PBEsol run on FePdB2 (#74), ferromagnetically ordered finished: cell volume per atom = 8.9 A^3/atom
r2SCAN run on 2H-Si, ε_biax = -2.4% in the (11-20) plane finished: cell volume per atom = 19.4 A^3/atom [lab value: unstrained Si (Fd-3m): volume = 20.02 Å³/atom (300 K, diffraction)]
r2SCAN+D3(BJ) run on CH7P7O4 (#7) finished: cell volume per atom = 14.4 A^3/atom
r2SCAN run on LiZrPtIn (#129) finished: cell volume per atom = 18.5 A^3/atom
PBEsol run on Ca2MgAg4Cd3 (#115) finished: cell volume per atom = 22.4 A^3/atom
PBEsol run on Mg2V2O7 (#2), ε_biax = -3% in the (001) plane finished: cell volume per atom = 11.7 A^3/atom [lab value: unstrained Mg2V2O7 (P-1): volume = 12.13 Å³/atom (diffraction)]
rVV10 run on Xe (#194) finished: cell volume per atom = 54.2 A^3/atom
MACE-MPA-0 (machine-learned potential) run on PdPtGe (P63mc), -1.2% biaxial strain in the (0001) plane finished: cell volume per atom = 16.1 A^3/atom
PET-OMat-S (machine-learned potential) run on Ba2SrRuS6 (#87), external pressure of 1.5 GPa finished: cell volume per atom = 24.7 A^3/atom
MACE-MPA-0 (machine-learned potential) run on LaCo2P (Cmmm) finished: cell volume per atom = 16.0 A^3/atom
EAM (force field) run on C15 ZrFe2 finished: cell volume per atom = 13.7 A^3/atom [lab value: volume = 14.83 Å³/atom (diffraction)]
GAM run on FrAg2CuTe2 (#12) (remark: doubtful: it relaxed to a cell whose proportions differ from the given one's by over 8%) finished: cell volume per atom = 42.0 A^3/atom
r2SCAN run on Na2Ge2Se5 (#14) finished: cell volume per atom = 29.2 A^3/atom [lab value: Na2Ge2Se5 (Pna21): volume = 26.54 Å³/atom (293 K, diffraction)]
PBEsol run on BaSr3O3 (#44), ε_biax = +0.5% in the (001) plane finished: cell volume per atom = 27.1 A^3/atom
revTPSS run on NiFe (Pm-3m) finished: cell volume per atom = 11.1 A^3/atom [lab value: NiFe (P4/mmm): volume = 11.49 Å³/atom (diffraction)]
PET-MAD-S 1.6 (machine-learned potential) run on YAg2Al2 (#139) finished: cell volume per atom = 19.9 A^3/atom
r2SCAN run on YbNiIn2 (#63), uniaxial [010] strain of -1% finished: cell volume per atom = 20.6 A^3/atom [lab value: unstrained YbNiIn2 (Cmcm): volume = 21.08 Å³/atom (diffraction)]
r2SCAN run on Mg2ScBiO6 (#146) finished: cell volume per atom = 11.5 A^3/atom
HSE06 run on NaScAs2O7 (#5), ε_biax = -1% in the (001) plane finished: cell volume per atom = 13.1 A^3/atom
rVV10 run on C11H7N (#4), ε_biax = +2.25% in the (001) plane finished: cell volume per atom = 10.2 A^3/atom [lab value: unstrained C11H7N (P21): volume = 10.20 Å³/atom (100 K, diffraction)]
r2SCAN run on KTaO3 (#62), external pressure of 3 GPa finished: cell volume per atom = 14.6 A^3/atom [lab value: KTaO3 (Pm-3m) at ambient pressure: volume = 12.69 Å³/atom (298 K, diffraction)]
rVV10 run on C2H8N4O3 (#14), external pressure of 0.5 GPa finished: cell volume per atom = 8.3 A^3/atom [lab value: C2H8N4O3 (P21/c) at ambient pressure: volume = 8.65 Å³/atom (293 K, diffraction)]
PBEsol run on A15 Nb3In, uniaxial [110] strain of +1.5% finished: cell volume per atom = 18.2 A^3/atom [lab value: unstrained Nb3In (Pm-3n): volume = 18.64 Å³/atom (diffraction)]
HSE06 run on Cs2FeBrF6 (I4/mmm), +2.4% uniaxial strain along [110] finished: cell volume per atom = 21.0 A^3/atom